Compound & Symmetry & Case & measured & Theory & Remark & Result \\
\hline
B1 P1 Ru2 Sc1 & Cmcm & - & - & r2SCAN & - & elastic Debye temperature θ$_D$ 431.6 K \\
Mo3MnGa2C2 & P3m1 & - & - & PBEsol+DMFT & - & largest local d moment surviving at long times in the paramagnet 1.824 μ_B; largest equal-time local magnetic moment of any d shell 2.559 μ_B \\
MgAu4P2 & P42/mnm & - & - & rSCAN & - & electronic density of states near the Fermi level (within about 0.4 eV) 0.152 states/eV per atom \\
B2 Fe2 Pt1 & P4/mbm & - & - & EV93 & - & net magnetic moment μ 0.86 μB per atom \\
O7 Si2 Ti2 & C2/m & +1.5% uniaxial deformation along [010] & - & r2SCAN & doubtful: it relaxed to a cell whose proportions differ from the given one's by over 8% & net magnetic moment μ 0.18 μB per atom \\
Cs1 H6 I1 & R-3m & - & - & PBEsol & - & harmonic mean of the directional hole effective masses 0.531 m_e; median photon energy hν for optical transitions 3.535 eV \\
ordered Sr$_{0.75}$Ca$_{0.25}$Ag$_2$ & C2 & pressure: 2 GPa & - & PET-OMat-S (machine-learned potential) & - & V/N 24.6 Å^3/atom \\
CuMoO$_4$-III & P-1 & - & - & HISS & not the ground state & largest local magnetic moment (spin contribution) 0.802 μ_B \\
Pt2Cu3Ag2 & R3m & - & - & vdW-DF2 & - & theoretical VBM–CBM gap 0.00 eV \\
HgO & P3221 & -0.75% biaxial strain in the (10-10) plane & - & r2SCAN+D3(BJ) & - & strain energy 0.572 meV per atom; average of the two in-plane principal stresses (tension taken as positive) -0.546 GPa \\
Co1 Cu2 Ga1 Sc4 & R-3m & +2.4% biaxial strain in (10-10), no Poisson relaxation & - & r2SCAN & doubtful & strain energy 13.20 meV per atom \\
Mo2 Se1 Te7 W2 & Cm & biaxial ε$_∥$ = -1%, (100) plane & - & r2SCAN+rVV10 & - & distance from W to its farthest first-shell neighbor 2.727 Å; relative change in the (100) interplanar spacing 0.538 % \\
TaRh2 & I41/amd & - & - & r2SCAN & - & heat of formation -0.62 eV atom⁻¹ \\
C1 Si1 Y3 & Pm-3m & - & - & PET-OMat-S (machine-learned potential) & - & lowest zone-center optical phonon frequency (negative if imaginary) 126.1 cm-1 \\
C1 O1 Se1 & R3m & - & - & rev-vdW-DF2 & - & V/N 23.0 Å^3/atom \\
Mn1 S1 Sc2 & Cmcm & - & - & PET-OMat-S (machine-learned potential) & doubtful: it relaxed to a cell whose proportions differ from the given one's by over 8% & B$_0$ 88 GPa \\
CH$_4$ & I-43m & pressure: 1 GPa & - & PET-MAD-S 1.6+D3(BJ) (machine-learned potential) & - & lowest zone-center optical phonon frequency (negative if imaginary) 204.5 cm-1 \\
Lu1 Mg1 Sn2 & P4/nmm & - & - & PBEsol & without LO-TO splitting & highest Γ-point phonon frequency 270 cm-1 \\
Al4 As3 N1 & Amm2 & - & - & PBEsol & - & electronic density of states near the Fermi level (within about 0.2 eV) 0.138 states/eV per atom \\
C8H6N2S6 & P21/c & at 0.5 GPa & - & DSH & - & theoretical smallest valence-to-conduction band gap at the same k-point 1.802 eV \\
Ni3 Ti1 & I4/mmm & - & Ni3 Ti1 (P63/mmc): volume 11.67 Å³/atom (diffraction) & r2SCAN & - & V/N 11.5 Å^3/atom \\
Co2Pd3Fe & Pmm2 & -1% uniaxial strain along [001] & - & AM05 & - & net magnetic moment μ 1.24 μB per atom \\
SnZn4Se5 & I-4m2 & - & - & MS2 & - & harmonic mean of the directional hole effective masses 0.893 m_e \\
C$_{10}$H$_6$Ga$_2$F$_4$N$_4$ & C2/m & +3% uniaxial deformation along [001] & - & HSE06+D3(BJ) & doubtful & harmonic mean of the directional hole effective masses 2.944 m_e \\
Cr4ZrSe8 & P-3m1 & +2.25% biaxial strain in the (0001) plane, other dimensions held & - & PBEsol+DMFT & - & largest local d moment surviving at long times in the paramagnet 3.127 μ_B; largest equal-time local magnetic moment of any d shell 3.397 μ_B \\
Ba2 Ga1 O6 V1 & Fm-3m & - & - & PBEsol & - & lowest zone-center optical phonon frequency (negative if imaginary) 134.8 cm-1 \\
Hf1 Mo4 O16 Zr1 & C2 & biaxial ε$_∥$ = -0.5%, (001) plane & - & GW (G0W0 from r2SCAN) & - & theoretical VBM–CBM gap 4.58 eV \\
UMn2Ge2 & I4/mmm & +3.6% biaxial strain in the (001) plane & - & HISS & - & electronic density of states near the Fermi level (within about 0.2 eV) 0.241 states/eV per atom; spin polarisation in the vicinity of the Fermi level -12.60 %; largest local magnetic moment (spin contribution) 4.261 μ_B \\
Co1 Mn1 & R-3m & - & - & SevenNet-0 (machine-learned potential) & not the ground state & total energy with respect to the CsCl structure type -4.15 meV per atom \\
LiCd2GaS4 & I-4 & +1.5% biaxial strain in the (001) plane & - & r2SCAN & - & harmonic mean of the directional hole effective masses 0.595 m_e; strain energy 1.810 meV per atom; average of the two in-plane principal stresses (tension taken as positive) 0.892 GPa \\
O4 S3 Te1 Ti4 & I4mm & - & - & HSE06+D3(BJ) & - & theoretical smallest valence-to-conduction band gap at the same k-point 1.111 eV; median photon energy hν for optical transitions 3.649 eV \\
Ag1 B1 C4 N4 & P-43m & - & - & HSE06 & - & lowest photon energy hν with α ≥ 10 μm⁻¹ 6.118 eV; R(589 nm) 4.639 %; n(589 nm) 1.549; imaginary refractive index (589 nm) 0.000; n(193 nm) 1.883; imaginary refractive index (193 nm) 0.464 \\